SevenNet-l3i5 (machine-learned potential) predicts that NiAl (space group R-3m) has a mean atomic volume of 12.5 Å^3/atom. In experiments on NiAl (Pm-3m), the volume is 11.96 Å³/atom (diffraction).

DFT (PBEsol) gives a TiO2-II(001) slab (space group Pbcn) (4.9 Å film) an E_vac − E_CBM of 4.51 eV. Experimentally, TiO2 (rutile, P42/mnm) has an electron affinity of 3.9 eV (approximate).

DFT-LDA gives a 2H-SiC(10-10) slab (space group P63mc) (13.3 Å film, hydrogen-capped) an ionization potential (IP) of 5.12 eV.

PET-OMat-S (machine-learned potential) predicts that an orthorhombic Pd-Au-Sn compound PdAuSn8(010) slab (space group C222) (5.8 Å film) has a surface energy per unit area of 0.28 J/m2.

DFT (PBE) predicts that trigonal Ti8Al2C3N3 (space group P3m1) has a mean atomic volume of 11.7 Å^3/atom.

DFT (PBEsol) gives C substituting for N (site 2 of 3) in YSc4N5 (space group R-3m) (1 in 15) an a-axis lattice constant of 3.228 angstrom, a length of lattice vector c of 39.50 angstrom, a mean dopant-site bond length (CN = 6) of 2.286 angstrom and a per-atom volume change ΔV/V_0 of 0.861 %.

SevenNet-l3i5 (machine-learned potential) gives rhombohedral indium aluminum oxide InAlO3 (space group R3c) (remark: without LO-TO splitting) an ω_max(Γ) of 669 1/cm.

DFT (PBEsol) predicts that Cd2HgSeTe2 (space group P3m1) has a bulk elastic modulus of 44 GPa.

DFT (PBE) gives Ge substituting for Sn in CaSnSiO5 (space group C2/c) (1 in 4) an a-axis lattice constant of 6.749 angstrom, a b lattice parameter of 8.929 angstrom, a length of lattice vector c of 7.163 angstrom, a mean dopant-site bond length (CN = 6) of 1.945 angstrom and a per-atom volume change ΔV/V_0 of -2.995 %.

DFT-LDA gives a tetragonal potassium lanthanum titanium oxide KLaTi2O6(100) slab (space group I-42m) (11.1 Å film) an ionization potential (IP) of 6.28 eV.

DFT (PBEsol) gives a neutral O interstitial (O(i)) in tetragonal HfGeO4 (space group I41/a) (24-atom cell, from the pure elements) a formation enthalpy of 2.17 eV.

BLYP gives a monoclinic Ni-In-Bi compound Ni3In2Bi2(001) slab (space group C2/m) (5.2 Å film) a vacuum work function of 3.76 eV.

optB86b-vdW predicts that a Nb-on-Hf substitution (Nb(Hf)) in trigonal ordered Hf0.5Ti0.5Te2 (space group P-3m1) (1 in 4) has a density of electronic states g(E) within roughly 0.4 eV on either side of the Fermi level of 0.447 states/eV per atom.

DFT (PBEsol) gives a Si-II(001) slab (22.4 Å film) a surface energy per unit area of 1.17 J/m2. As measured, Si (Fd-3m) has a surface energy of 1.24 J/m² (single crystal, solid-vapour).

HSE06@PBE predicts that a wurtzite GaP(10-10) slab (space group P63mc) (13.3 Å film) has an E_vac − E_CBM of 3.61 eV. In experiments on GaP (F-43m), the electron affinity is 4 eV (300 K).

DFT (PBEsol) gives the (010) surface of HfTa3 (space group Cmmm) (4.7 Å film) a mean NN distance of 2.740 angstrom, a vertical distance between the film's topmost and bottommost nuclei of 2.425 angstrom and a minimum atomic pair distance r_min of 2.660 angstrom.

PBE+D3(BJ) gives a neutral missing Ta atom (v(Ta)) (site 2 of 2) in 4Hb-TaSe2 (space group P63/mmc) (36-atom cell) a density of electronic states g(E) within roughly 0.4 eV on either side of the Fermi level of 0.529 states/eV per atom.

DFT (PBEsol) gives a monoclinic ordered NiGe0.5Si0.5(100) slab (space group P21) (9.2 Å film) a density of electronic states g(E) within roughly 0.2 eV on either side of the Fermi level of 0.374 states/eV per atom.

HSEsol predicts that ZrAsBr (space group P3m1) has a computed band gap E_g of 1.98 eV.

DFT (PBEsol) predicts that a neutral Ga-on-Al antisite (Ga(Al)) (site 3 of 5) in triclinic gallium aluminum phosphide GaAl5P6 (space group P1) (48-atom cell, from the pure elements) has a formation enthalpy of 0.36 eV.

HSE06@PBE predicts that the (001) surface of magnesium oxide MgO (6.2 Å film) has an ionization potential (IP) of 6.48 eV. In the lab, MgO (Fm-3m) shows an ionisation energy of 6.7 eV (MIES).

DFT (PBEsol) gives a neutral Cl interstitial (Cl(i)) in vacancy-ordered double perovskite Cs2MoCl6 (36-atom cell) a M_tot per cell of 7.022 μ_B and a maximum spin magnetic moment on a single atom of 1.657 μ_B.

DFT-LDA predicts that monoclinic NbWTa2S6Se2 (space group Pm) has a density of electronic states g(E) within roughly 0.4 eV on either side of the Fermi level of 0.536 states/eV per atom.

DFT (PBE) gives tetragonal titanium nickel silicide TiNiSi (space group P4/nmm) a density of electronic states g(E) within roughly 0.2 eV on either side of the Fermi level of 0.539 states/eV per atom.

DFT (PBE) predicts that orthorhombic ordered Ta0.5Nb0.5W6 (space group Cmmm) has a mean atomic volume of 16.4 Å^3/atom.

HSE06@PBE gives the (11-20) surface of LiNbS3 (space group R3c) (9.5 Å film) a computed smallest valence-to-conduction band gap at the same k-point of 2.347 eV.

DFT (PBEsol) predicts that an orthorhombic titanium ruthenium oxide TiRuO4(100) slab (space group Cmmm) (6.4 Å film) has a computed band gap E_g of 0.00 eV.

PET-OMAD-S (machine-learned potential) predicts that orthorhombic Mg7GeN6 (space group Ibam) has an E_form of -0.71 eV atom⁻¹.

PET-OMat-S (machine-learned potential) predicts that tetragonal Cu-Zn compound Cu2Zn (space group I4/mmm) has a mean atomic volume of 12.6 Å^3/atom.

DFT (PBE) gives a monoclinic indium scandium oxide InScO3(100) slab (space group C2/m) (17.5 Å film) a surface energy per unit area of 0.81 J/m2.

DFT (PBE) predicts that an ultrathin sheet of Pt3SeS5 has an E_form of -0.38 eV atom⁻¹.

r2SCAN+rVV10 gives an ultrathin sheet of graphite (C) (space group P63/mmc) (3 layers) a vacuum work function of 4.30 eV. Experiment gives C (graphene, P63/mmc) a work function of 4.34 eV (monolayer, film).